hybrid DFT (HSE06) run on YScN2 (P4/mmm) finished: calculated minimum vertical band gap = 0.954 eV
SevenNet-0 (machine-learned potential) run on ScInO3 (No. 155) finished: enthalpy of formation = -2.6 eV/atom
r²SCAN+rVV10 run on ordered In0.5Al0.5Sb (No. 115) (remark: without LO-TO splitting) finished: highest Γ-point phonon frequency = 315 cm-1
DFT (PBEsol) run on Ta4VN5 (P-6m2), -1.6% biaxial strain in the (0001) plane finished: electronic density of states near the Fermi level (within about 0.2 eV) = 0.057 states/eV per atom, strain energy E_s = 13.99 meV/atom, avg. in-plane stress (+ = tension) = -13.82 GPa
LDA (VWN) run on SnMoS2Se2 (No. 156), +1.6% (0001) biaxial strain finished: electronic density of states near the Fermi level (within about 0.2 eV) = 0.248 states/eV per atom
DFT (PBEsol) run on Ge2InSbTe5 (No. 8) finished: enthalpy of formation = -0.1 eV/atom
DFT (PBE) run on Fe (No. 139) finished: mean atomic volume = 11 Å³ per atom; vs experiment: Fe (Im-3m): volume = 11.76 Å³/atom (298 K, diffraction)
DFT (PBEsol) run on Y3AsSe3 (No. 160) finished: theoretical density = 5.930 g/cm^3, average nearest-neighbor distance = 2.882 Å, unit cell dimension a = 9.840 Å, c = 5.795 Å, avg. NN distance at the Y site (14 neighbors) = 3.373 Å
PET-OMat-S (machine-learned potential) run on ordered GaP0.875As0.125 (No. 216), +0.75% (111) biaxial strain finished: strain energy E_s = 1.256 meV/atom, avg. in-plane stress (+ = tension) = 1.253 GPa
DFT (PBE) run on D023 HfAl3 finished: electronic density of states near the Fermi level (within about 0.2 eV) = 0.289 states/eV per atom
mBJ run on Na2Zn2CSe (P4mm), -2.4% uniaxial strain along [001] finished: calculated E_g = 1.7 eV
DFT (PBE) run on Cd2Sb2O7 (No. 227), -1% (001) biaxial strain finished: strain energy E_s = 2.461 meV/atom, avg. in-plane stress (+ = tension) = -2.881 GPa